DFT results

As measured, unstrained SiO2 (P3121) has a volume of 12.56 Å³/atom (diffraction). Calculations on alpha-quartz silicon dioxide (+0.5% biaxial strain in the (0001) plane) with Vashishta (force field) yield a volume per atom of 12.7 A^3/atom.
With GGA-PBEsol, we obtain for Ti3PtSi4 [Pm, monoclinic] (+1.6% biaxial strain in the (001) plane) a volume per atom of 14.7 A^3/atom.
Calculations on Zn2SiGeP4 [Pc, monoclinic] (+3.6% biaxial strain in the (010) plane) with PET-OMat-S+D3(BJ) (machine-learned potential) yield a volume per atom of 20.2 A^3/atom.
With LDA, we obtain for WMoTe4 [P-6m2, hexagonal] (-1% biaxial strain in the (0001) plane) a volume per atom of 23.5 A^3/atom.
Experimentally, FePt (P4/mmm) has a volume of 13.80 Å³/atom (diffraction). Calculations on iron platinum [R-3m, rhombohedral] with vdW-DF-C09 yield a volume per atom of 13.7 A^3/atom.
Calculations on Cd3Ga2SnO8 [Cm, monoclinic] (+1.2% biaxial strain in the (001) plane) with LDA yield a volume per atom of 12.6 A^3/atom.
With PET-OMat-S (machine-learned potential), we obtain for LuYAl2O6 [P4/mmm, tetragonal] (at 6 GPa) a volume per atom of 9.8 A^3/atom.
Calculations on MoWS4 [P-6m2, hexagonal] (+1% biaxial strain in the (0001) plane) with PET-MAD-S 1.6+D3(BJ) (machine-learned potential) yield a volume per atom of 18.2 A^3/atom.
Calculations on VWC2 [Pmm2, orthorhombic] (-3% biaxial strain in the (001) plane) with MACE-MPA-0 (machine-learned potential) yield a volume per atom of 9.5 A^3/atom.
With Stillinger-Weber (force field), we obtain for Cd2Zn2Se2TeS [P31m, trigonal] a volume per atom of 25.8 A^3/atom.
With PET-OMat-S (machine-learned potential), we obtain for GeAlAsSe [P4/mmm] a volume per atom of 20.4 A^3/atom.
Calculations on NbWCo6 [P-6m2] with MACE-MPA-0 (machine-learned potential) yield a volume per atom of 11.9 A^3/atom.